PET-OMAD-S (machine-learned potential) predicts that wurtzite HgS has a volume of 25.3 Å3/atom. Experimentally, HgS (F-43m) has a volume of 25.05 Å³/atom (diffraction).